YGa₂Ge₂ (P-3m1, #164)
functional: vdW-DF2
density of states within about 0.2 eV of the Fermi level: 0.327 states/eV per atom

Ta3Cr2 (I4/mmm)
functional: HLE17
density of states within about 0.2 eV of the Fermi level: 1.098 states/eV per atom

TaRuAs (F-43m, #216)
functional: PBEsol+SOC
hole mass (harmonic mean over directions): 0.656 m_e

Hg₂Mg₂Se₃Te (P-4m2, #115), ε_biax = -0.8% in the (100) plane
functional: HSE06
calculated band gap: 0.97 eV

Sr₂CdS₃ (Immm, #71)
functional: PBEsol
lowest optical phonon at the zone centre (negative if imaginary): -59.02 cm⁻¹
mean electronic relative permittivity: 6.033
long-wavelength refractive index (mean over directions): 2.456

WTiSi3C5 (P3m1)
functional: HSE06
formation energy: 0.05 eV/atom

LuScN₂ (P3m1, #156)
functional: HSE06
calculated band gap: 0.83 eV

NiAuTe (F-43m)
functional: MACE-MPA-0 (machine-learned potential)
bulk modulus: 87 GPa

NaAgF2 (P21/m)
functional: HISS
remark: doubtful
hole mass (harmonic mean over directions): 2.009 m_e

TiMoS₂Te₂ (P3m1, #156)
functional: HSE06+D3(BJ)
volume: 20.5 Å³/atom

Cr2Mn3Al (P4/mmm), -1.5% biaxial strain in the (001) plane
functional: MACE-MPA-0 (machine-learned potential)
volume: 11.5 Å³/atom

HfTiAsP (P6₃mc, #186)
functional: vdW-DF3-opt1
density of states within about 0.2 eV of the Fermi level: 0.313 states/eV per atom

Sc₆In₃PN₂ (C2/m, #12)
functional: HISS
volume: 18.5 Å³/atom

YMgB₄ (P6/mmm, #191), (1,1) superlattice
functional: HSE06
elastic constant C33: 313.2 GPa
elastic constant C44: 72.20 GPa
Poisson's ratio (Hill average): 0.206
longitudinal speed of sound in a polycrystal: 8.732 km/s
transverse speed of sound in a polycrystal: 5.314 km/s
elastic Debye temperature: 790.9 K

D022 VPt3 (I4/mmm)
functional: HSE06
formation energy: -0.62 eV/atom
expt.: formation enthalpy -0.284 eV/atom (direct synthesis calorimetry at 1473 K)

TaS (P63/mmc)
functional: r2SCAN
volume: 15.3 Å³/atom

HfVB₄ (Pmma, #51), (2,2) superlattice
functional: PBEsol+DMFT
largest lasting moment of a d shell in the paramagnet: 0.343 μB
largest instantaneous moment of a d shell: 1.820 μB
mass enhancement of the quasiparticles: 1.297

Os₃As₂ (P-3m1, #164)
functional: r2SCAN
calculated band gap: 0.00 eV

NbAl₅ (R-3c, #167)
functional: HSE06
density of states within about 0.4 eV of the Fermi level: 0.210 states/eV per atom

LuSiS (P4/nmm, #129)
functional: MACE-MPA-0 (machine-learned potential)
highest zone-centre vibration of the computed cell: 296.9 cm⁻¹

HgPb3Se3Te (R3m)
functional: optPBE-vdW
lowest optical phonon at the zone centre (negative if imaginary): 30.51 cm⁻¹

Ti₃Si₅C₈ (P3m1, #156)
functional: PBEsol
bulk modulus: 197 GPa

L21 TiCo₂Ge, ε_biax = +2% in the (110) plane
functional: vdW-DF-cx
density of states within about 0.2 eV of the Fermi level: 0.672 states/eV per atom
mean Fermi velocity: 1.977 10⁵ m/s
spin polarisation near the Fermi level: -10.38 %
largest spin moment on one atom: 0.872 μB

CaRhSi3 (I4mm)
functional: LDA
volume: 16.6 Å³/atom

ZrVSn (P4/nmm)
functional: PET-MAD-S 1.6 (machine-learned potential)
lowest optical phonon at the zone centre (negative if imaginary): 79.20 cm⁻¹

InAl3As2Sb2 (Cm)
functional: r2SCAN
electron effective mass: 0.18 m_e

AuSn₂In (I-4m2, #119)
functional: HSE06
volume: 24.0 Å³/atom

HfNbCAl (P6₃mc, #186)
functional: r2SCAN
resistivity from phonons at 300 K (in the basal plane): 19.20 μΩ cm
resistivity from phonons at 300 K (along c): 21.70 μΩ cm
electron-phonon coupling constant λ: 0.270
electrons' mean free path at 300 K: 10.73 nm

Li₂TaNbO₆ (Amm2, #38), ε_biax = +0.5% in the (001) plane
functional: PET-OMat-S (machine-learned potential)
mean lattice thermal conductivity at 300 K: 4.048 W/(m K)
mean lattice thermal conductivity at 300 K with a single isotope of each element: 4.074 W/(m K)

Ta₂Nb₃W (R-3m, #166)
functional: PET-OMat-S (machine-learned potential)
remark: without LO-TO splitting
highest zone-center phonon: 361 cm-1

GaAl₂BSb₄ (Pmm2, #25)
functional: PBEsol
remark: without LO-TO splitting
highest zone-center phonon: 507 cm-1

HgZn₃SSe₃ (Cm, #8)
functional: Stillinger-Weber (force field)
volume: 23.3 Å³/atom